{"compound": "3R-WS2", "space_group": "R3m", "system": "sheet, 2 layers", "method": "PBE+D3(BJ)", "remark": "doubtful", "ionization potential (IP) [eV]": 5.28, "experiment": "WS2 (R3m): ionisation energy = 5.74 eV (film, 1 layer)"}
{"compound": "Bi₂Sb₄Te₉", "space_group": "P3̄m1, no. 164", "method": "PET-OMAD-S+D3(BJ) (machine-learned potential)", "G_VRH [GPa]": 20.08, "VRH-averaged elastic modulus E [GPa]": 52.54, "C11 [GPa]": 72.33, "C12 [GPa]": 25.55, "C13 [GPa]": 38.84, "C33 [GPa]": 59.87}
{"compound": "(0001) FeCo₂ surface", "space_group": "P3̄m1, no. 164", "system": "film thickness 6.1 Å", "method": "DFT-PBE", "total magnetic moment per atom [μB per atom]": 1.92}
{"compound": "Ru", "space_group": "Fm-3m", "system": "(111) surface, 15.2 Å film", "method": "r2SCAN+rVV10", "E_surf [J/m2]": 3.01}
{"compound": "(100) CoCuAl₂ surface", "space_group": "Pmn2₁, no. 31", "system": "film thickness 8.2 Å", "method": "DFT-PBEsol", "electronic density of states near the Fermi level (within about 0.2 eV) [states/eV per atom]": 0.376}
{"compound": "MnZnBr₄", "space_group": "P2/m, no. 10", "method": "DFT-HSE06", "total magnetic moment per atom [μB per atom]": 0.83}
{"compound": "(001) Na₂LiNi₃O₆ surface", "space_group": "P1̄, no. 2", "system": "film thickness 12.4 Å", "method": "DFT-PBEsol", "nearest-neighbor distance averaged over all atoms [Å]": 1.952, "geometric slab thickness excluding atomic radii [Å]": 10.73, "minimum distance between any two atoms [Å]": 1.854}
{"compound": "Mg₃SbAs", "space_group": "Cmme, no. 67", "method": "DFT-r2SCAN", "average distance from Sb to its 6 nearest neighbors [Å]": 2.850}
{"compound": "(101̄0) RhCo₂ surface", "space_group": "P3̄m1, no. 164", "system": "film thickness 9.0 Å", "method": "DFT-PBE", "total magnetic moment per atom [μB per atom]": 1.38}
{"compound": "(110) ordered Sc₀.₅Al₀.₅N surface", "space_group": "P4/mmm, no. 123", "system": "film thickness 6.4 Å", "method": "DFT-PBE", "ionization potential (IP) [eV]": 3.62}
{"compound": "ordered MoSe₁.₅Te₀.₅", "space_group": "P3m1, no. 156", "system": "V_Mo[0] defect (next to 3 Se and 3 Te), 24-atom host supercell, chemical potentials taken from the elemental phases", "method": "MACE-MPA-0 (machine-learned potential)", "remark": "doubtful: it includes the strain energy of another functional's geometry", "ΔE_f [eV]": 2.78}
{"compound": "(001) GeSi₂ surface", "space_group": "C2/m, no. 12", "system": "hydrogen-terminated film, 4.5 Å thick", "method": "DFT (LDA)", "CBM depth below vacuum [eV]": 3.15}
{"compound": "face-centered cubic Pt", "system": "V_Pt[0] defect, calculated in a cell of 27 atoms", "method": "DFT-r2SCAN", "average outward breathing displacement of the defect's nearest neighbours [Å]": -0.064, "largest displacement magnitude among host-lattice atoms [Å]": 0.064}
{"compound": "(110) ZrCu₂Cd surface", "space_group": "Fm3̄m, no. 225", "system": "film thickness 9.1 Å", "method": "DFT-PBE", "nearest-neighbor distance averaged over all atoms [Å]": 2.711, "geometric slab thickness excluding atomic radii [Å]": 6.802, "minimum distance between any two atoms [Å]": 2.685}
{"compound": "(0001) 4H-Ge surface", "space_group": "P6₃/mmc, no. 194", "system": "hydrogen-terminated film, 20.0 Å thick", "method": "HSEsol", "ionization potential (IP) [eV]": 4.67}
{"compound": "ordered MgCl₁.₅Br₀.₅", "space_group": "P6̄m2, no. 187", "method": "PBE+D3(BJ)", "remark": "doubtful", "orientationally averaged effective hole mass (harmonic average) [m_0]": 3.056}